Computed values

We ran HSE06 on monoclinic MoO₂H (space group No. 4) and found that its maximum magnetic moment on an individual atom is 1.28 μB, its J_s is 0.00 T and its energetic preference for ferromagnetism over the lowest-lying alternative ordering is -215 meV per magnetic atom.

When CsMn2AsS (space group P4/mmm) is calculated with r2SCAN+rVV10, the maximum magnetic moment on an individual atom is 3.93 μB, the J_s is 0.00 T and the energetic preference for ferromagnetism over the lowest-lying alternative ordering is -463 meV per magnetic atom.

When orthorhombic LiFeO₅S (space group No. 62) is calculated with r2SCAN+U, the maximum magnetic moment on an individual atom is 3.81 μB, the J_s is 0.00 T and the energetic preference for ferromagnetism over the lowest-lying alternative ordering is -144 meV per magnetic atom.

We ran PBE on Cr3Rh3SiP2 (space group P-62m) and found that its maximum magnetic moment on an individual atom is 2.69 μB, its J_s is 0.00 T, its magnitude of the spin polarisation P at the Fermi energy is 0.0 % and its energetic preference for ferromagnetism over the lowest-lying alternative ordering is -155 meV per magnetic atom.

Measurements on MnGa2Se4 (I-4) find an ordered moment of 4.8 μB (for Mn, neutron powder diffraction at 4.2 and 3 K). We ran r2SCAN+rVV10 on MnGa2Se4 (space group I-4) and found that its maximum magnetic moment on an individual atom is 4.28 μB.

We ran r2SCAN on rhombohedral Al₃Ni₂Li₃O₈ (space group No. 166) and found that its maximum magnetic moment on an individual atom is 1.55 μB and its J_s is 0.00 T.

Experimentally, Fe3O4 (Fd-3m) has an ordered moment of 3.7 μB (powder, for Fe, 298 K, B (octahedral) site, room temperature uncertain). Experimentally, Fe3O4 (spinel, Fd-3m) has a saturation magnetisation of 0.6 T (293 K). When orthorhombic iron(II,III) oxide (space group No. 74) is calculated with HSE06, the maximum magnetic moment on an individual atom is 3.99 μB, the J_s is 0.63 T and the energetic preference for ferromagnetism over the lowest-lying alternative ordering is -187 meV per magnetic atom.

When orthorhombic Ni₂Mg₅O₈ (space group No. 71) is calculated with r2SCAN+U, the maximum magnetic moment on an individual atom is 1.70 μB, the J_s is 0.00 T and the energetic preference for ferromagnetism over the lowest-lying alternative ordering is -4 meV per magnetic atom.